WCu$_{63}$ in Fm-3m; DFT-r2SCAN; mass density: 9.41 g cm⁻³; energy relative to the most stable decomposition products: 38 meV/atom; cohesive energy (E$_{coh}$): 3.92 eV atom⁻¹; electronic DOS g(E$_{F}$): 0.38 per eV per atom
Cu$_{3}$Si in P6$_{3}$/mmc; DFT-r2SCAN; net magnetization: 0.0 μB/atom
YPdAu$_{2}$ in Pmmn; DFT-r2SCAN; theoretical E$_{g}$: 0.0 eV
Cd$_{4}$BeTe$_{5}$ in I-4; DFT-r2SCAN; bulk elastic modulus: 43 GPa
RhCu6 in R-3m; DFT-r2SCAN; V/N: 12 Å^3/atom
Zr$_{4}$Pd$_{2}$N(111) slab in Fd-3m; DFT-r2SCAN (remark: on the Zr3N side of (111), O next to Zr, H to N and Zr); r2SCAN activation energy for dissociation of adsorbed H$_{2}$O: 0.04 eV; r²SCAN transition state energy for dissociative chemisorption of H$_{2}$O: -0.971 eV
Ba12MgAu7 in R-3, (01-12) surface; DFT-r2SCAN; vacuum work function: 2.2 eV
Fe$_{12}$GaSi$_{3}$(0001) slab in R-3m; DFT-r2SCAN; E$_{surf}$: 2.2 J m⁻²
YIn$_{2}$S$_{4}$ in R-3m; r2SCAN+rVV10; bulk elastic modulus: 32 GPa
NiAs-type IrSb; r2SCAN+rVV10; elongation of the equilibrium crystal shape: 1.27; flatness of the equilibrium crystal shape: 1; dominant facet family's share of the equilibrium crystal shape (ECS) area: 33 %; weighted surface energy γ̄ (Wulff shape): 1.38 J m⁻²; ΔE$_{f}$ (5 nm particle): -0.013 eV atom⁻¹; sphericity of the equilibrium crystal shape: 0.95
Eu$_{4}$Bi$_{2}$O in I4/mmm; DFT-r2SCAN; mass density: 8.35 g cm⁻³; energy relative to the most stable decomposition products: -37 meV/atom; cohesive energy (E$_{coh}$): 3.99 eV atom⁻¹; electronic DOS g(E$_{F}$): 0.07 per eV per atom
FeGa$_{7}$Al$_{24}$N$_{32}$(10-1) slab in Cm; DFT-r2SCAN (remark: may be polar); E$_{surf}$: 3.1 J m⁻²
FePt$_{4}$ in I4/m; DFT-r2SCAN; V/N: 15 Å^3/atom
W$_{23}$Rh$_{48}$Ge in Pm; DFT-r2SCAN; mass density: 14.94 g cm⁻³; energy relative to the most stable decomposition products: 13 meV/atom; cohesive energy (E$_{coh}$): 6.49 eV atom⁻¹; electronic DOS g(E$_{F}$): 0.40 per eV per atom
ZnGaAsS in R3m; DFT-HSE06; net magnetization: 0.0 μB/atom
cubic perovskite RbUO$_{3}$; DFT-r2SCAN; heat of formation: -3.2 eV atom⁻¹; vs measured: formation enthalpy = -1521 kJ/mol (298.15 K, solution calorimetry)